At the CHGNet 0.3.0 (machine-learned potential) level, wurtzite ZnSe (P63mc) shows a volume of 23.7 Å³/atom. Experiment gives it a volume of 22.39 Å³/atom (diffraction).